r²SCAN+rVV10 run on Cu3GeO4 [Pmn2_1] finished: shear modulus = 22 GPa, elastic modulus = 61 GPa
r²SCAN run on Ni4Si [Cmmm], (151) facet finished: surface formation energy = 2.0 J/m^2
r²SCAN+rVV10 run on KBa4Sb3O [I4/mcm], (310) facet (remark: may be polar) finished: surface formation energy = 0.6 J/m^2
HSE06 run on strontium pyrotantalate [Cmcm] finished: calculated minimum direct energy gap = 4.46 eV, calculated energy gap including spin-orbit interaction = 4.43 eV; vs experimental value: band gap 4.5 eV, band gap 4.6 eV (powder)
r²SCAN run on MgGaAlO4 [P4_122] finished: V/N = 10 Å³ per atom
HSE06 run on Cd5OS4 [I-4] finished: calculated bandgap energy = 1.8 eV
RPBE run on Tb4Pt3Zn [Pmm2], (001) facet finished: RPBE adsorption energy of O = -1.91 eV, adsorption energy of CO calculated with the RPBE functional = -1.21 eV, RPBE adsorption energy difference ΔE_O − ΔE_CO = -0.698 eV
r²SCAN+rVV10 run on ZnGaPbSb3 [Imm2], (105) facet finished: surface formation energy = 0.6 J/m^2
r²SCAN run on ErFe5Al7 [Imm2] (remark: 4f moments left out) finished: largest local moment = 2.67 μB, spontaneous magnetization = 0.65 T, absolute DOS spin polarization at EF = 22 %, energetic preference for ferromagnetism over the lowest-lying alternative ordering = 15 meV per magnetic atom; vs experimental value: ErFe5Al7 (alloy, I4/mmm): saturation moment per atom 0.1 μB (2 K, magnetization)
r²SCAN+D4 run on SbAsSe3 [Pnma] finished: calculated smallest direct bandgap minus fundamental bandgap of an isolated layer = 0.25 eV, single-layer E_vac − E_VBM (E_vac − EF for a metal) = 5.31 eV, work function difference ΔΦ between the two faces of a free-standing layer = 0.00 eV, calculated band gap shift of the free-standing single layer relative to the bulk = 0.35 eV, net magnetic moment per unit area of a freestanding monolayer = 0 μB per nm²
r²SCAN run on Fe4Al3Si [C2/m] finished: bulk modulus B = 106 GPa
r²SCAN run on NbSn [Pnma], (101) facet (remark: on (101), O next to Nb and Sn, H to Nb) finished: DFT-r2SCAN energy of side-by-side H2O dissociation products = -1.81 eV
the study of a defect (r²SCAN+rVV10, against HSE06's band edges) run on Al2BiP [I-42d], O in an interstitial position finished: E_form (mid-gap Fermi level, growth conditions favoring the defect) = 3.01 eV, ΔEf of the interstitial (EF at mid-gap, μ of the pure element) = -2.61 eV
r²SCAN run on MgNiSb2 [P-3m1] finished: bulk modulus B = 72 GPa
HSE06 run on Cd(IO3)F [P2_12_12_1] finished: magnetic moment = 0.0 Bohr magnetons per atom
r²SCAN+rVV10 run on K2SrSnTe4 [I-42m] finished: magnetic moment = 0.0 Bohr magnetons per atom
RPA, on RPBE's structures run on TiNiAs2 [Pnma], (001) facet finished: adsorption energy of CO in the random phase approximation = -0.67 eV
PET-MAD run on NiPdTe [Pnma], temperature: 800 finished: difference between the highest and lowest coefficients of linear thermal expansion along the lattice axes over 300–800 K, from molecular dynamics with a universal machine-learning interatomic potential = 17.7 ppm/K
r²SCAN run on CaAu6 [C2/c], (20-1) facet finished: surface formation energy = 0.9 J/m^2
r²SCAN run on BaSrAg3 [Cmcm], neutral Sr vacancy, under strontium-rich conditions finished: ΔEf = 1.9 eV
r²SCAN run on Ti3V3C [Fd-3m] finished: largest local moment = 0.85 μB, spontaneous magnetization = 0.08 T, absolute DOS spin polarization at EF = 11 %, energetic preference for ferromagnetism over the lowest-lying alternative ordering = 23 meV per magnetic atom
HSE06 run on MgIn2O4 [P4122] finished: calculated minimum direct energy gap = 3.11 eV, calculated energy gap including spin-orbit interaction = 3.09 eV
HSEsol run on Ca5Pb2HgBr16 [Cm], ISPIN = 1 finished: calculated bandgap energy = 3.1 eV
r²SCAN run on Fe5Sn [Cmmm], (001) facet finished: surface formation energy = 1.8 J/m^2